Calculated properties

[r2SCAN meta-GGA] tetragonal Sc2Sb3Te [P4mm]: density = 6.39 g/cm³, energy above competing phases = 154 meV/atom, cohesive energy = 3.74 eV/atom, states at Fermi level = 0.49 per eV per atom
[r2SCAN meta-GGA] orthorhombic TiVO4 [Cmmm]: volume = 10.1 Å³ per atom
[r2SCAN meta-GGA] orthorhombic Ca2ZnAs2 [Cmc21]: net magnetic moment = 0.00 μB per atom
[HSE06 hybrid DFT] CaO2 [C2/c]: computed least direct gap = 5.88 eV
[Boltzmann equation in r2SCAN+rVV10] tetragonal Ba2GeSb4S10 [P42/mbc]: share of the lattice thermal conductivity that is tunnelling between modes at 300 K by the Boltzmann equation in r2SCAN = 39.18 %, mean width of the phonons, as a share of their frequency, at 300 K by the Boltzmann equation in r2SCAN = 4.77 %
[r2SCAN, for the best-conducting or the mean polarisation] tetragonal CuAlOSe [P4/nmm] (remark: above a zero of ε1 at 0.61 eV that is too damped to count): energy of the lowest plasmon for the best-conducting or the mean polarisation = 12.46 eV
[r2SCAN+U] β-MnO2 [P42/mnm]: volume = 9.2 Å³ per atom [expt.: volume 9.26 Å³/atom (diffraction)]
[r2SCAN meta-GGA] monoclinic CsAgIn2Te4 [C2/c]: volume = 39.3 Å³ per atom
[r2SCAN meta-GGA] orthorhombic manganese silicon nitride [Pca21]: free path beyond which half of the heat is carried at 300 K by the Boltzmann equation in r2SCAN = 388.7 nm, share of the heat-carrying phonons' scattering that is by four-phonon collisions at 300 K by the Boltzmann equation in r2SCAN = 3.9 %
[r2SCAN+rVV10] orthorhombic aluminium antimonide [Pbam], temperature: 300: lattice thermal conductivity along c at 300 K by the Boltzmann equation in r2SCAN = 24.80 W/(m K) [expt.: AlSb (F-43m): thermal conductivity 57 W/(m K) (300 K, lattice part)]
[r2SCAN meta-GGA] Mg2N [R-3m]: net magnetic moment = 0.00 μB per atom
[r2SCAN meta-GGA] monoclinic Zr6N5 (201) [C2/m]: work function = 2.52 eV
[HSE06 hybrid DFT] rhombohedral manganese(II) carbodiimide [R-3m]: computed least direct gap = 3.83 eV
[r2SCAN meta-GGA] tetragonal cesium metatantalate [P4mm]: computed least direct gap = 3.16 eV
[r2SCAN meta-GGA] orthorhombic Al2CTe [Pna21]: electronic permittivity = 8.39, lowest optical vibration at Γ = 91 cm⁻¹, highest vibration at Γ, with the longitudinal shift = 777 cm⁻¹, mean frequency of the polar vibrations = 283 cm⁻¹
[r2SCAN meta-GGA] orthorhombic Mo3Al2Si4 [C222]: shear modulus = 146 GPa, Young's modulus = 352 GPa
[r2SCAN meta-GGA] trigonal MgZr2H6 [P-3m1]: volume = 9.0 Å³ per atom
[rev-vdW-DF2] trigonal Ge2Te3 [P-31m]: density = 5.94 g/cm³, energy above competing phases = 52 meV/atom, states at Fermi level = 0.44 per eV per atom
[HSE06 hybrid DFT] rhombohedral ordered In1.5Ga0.5O3 [R3]: net magnetic moment = 0.00 μB per atom
[Boltzmann equation in PET-MAD, on a structure that the potential relaxed and DFT didn't] monoclinic ordered RuGe0.5Si0.5 [P21], temperature: 300: mean lattice thermal conductivity at 300 K by the Boltzmann equation in a learned potential = 6.90 W/(m K), lattice thermal conductivity in its best direction at 300 K by the Boltzmann equation in a learned potential = 7.10 W/(m K), lattice thermal conductivity in its worst direction at 300 K by the Boltzmann equation in a learned potential = 6.62 W/(m K), ratio of the best direction's lattice thermal conductivity to the worst's at 300 K by the Boltzmann equation in a learned potential = 1.07, mean lattice thermal conductivity with one isotope of each element at 300 K by the Boltzmann equation in a learned potential = 7.04 W/(m K), mean width of the phonons, as a share of their frequency, at 300 K by the Boltzmann equation in a learned potential = 1.15 %
[r2SCAN+rVV10] CuCrS2 [R3m]: volume = 16.1 Å³ per atom [expt.: volume 16.35 Å³/atom (diffraction)]
[r2SCAN+rVV10 with independent particles and HSE06's gap] triclinic Mg2Zn3O8H8Br6 [P-1]: spread of the onset of absorption between polarisations = 2.92 eV, electronic permittivity by independent particles = 4.95, limiting solar efficiency of a film 500 nm thick = 13.8 %, absorption coefficient at 589 nm = 0.00 per μm
[r2SCAN meta-GGA] tetragonal TaIr2 [I41/amd]: volume = 15.2 Å³ per atom
[HSE06 hybrid DFT] trigonal ordered Mg0.5Zn0.5O [P3m1]: computed least direct gap = 3.54 eV [expt.: Mg0.5Zn0.5O (alloy, P63mc): band gap 4.5 eV (film)]
[r2SCAN meta-GGA] tetragonal Zn6Ge5SiAs12 [I-4]: formation energy = -0.24 eV per atom
[a fit to the RPA's screening (on r2SCAN's bands)] rhombohedral CsKSb [R-3m]: inverse range of the screening = 1.03 Å⁻¹
[r2SCAN meta-GGA] rhombohedral V2B2C [R-3m]: volume = 8.3 Å³ per atom
[r2SCAN meta-GGA] monoclinic calcium metaborate [P21/c]: volume = 9.0 Å³ per atom [expt.: CaB2O4 (Pccn): volume 10.35 Å³/atom (diffraction)]
[r2SCAN meta-GGA] hexagonal ZrCoIn (30-32) [P-62m]: surface energy = 1.70 J/m²
[r2SCAN+rVV10] rhombohedral SnSb2Te [R3m]: net magnetic moment = 0.00 μB per atom
[r2SCAN meta-GGA] triclinic In2Sn5Ir4Te6 [P1]: shear modulus = 53 GPa, Young's modulus = 131 GPa
[HSE06 hybrid DFT] rhombohedral NaGa3N3H [R3m]: formation energy = -0.45 eV per atom